Simulation summary

* E-phase TiNiSi, under uniaxial strain of +1.5% in the [010] direction: PBE cell parameter a 6.128 angstrom, unit-cell parameter b 3.718 angstrom, c lattice constant 7.000 angstrom, mass per unit volume 5.606 g cm⁻³, average nearest-neighbour interatomic distance 2.412 angstrom, shortest Si nearest-neighbour distance 2.319 angstrom; vs observed: TiNiSi (Pnma): a = 6.139 Å (powder, Guinier X-ray diffraction, on the paper's own axes)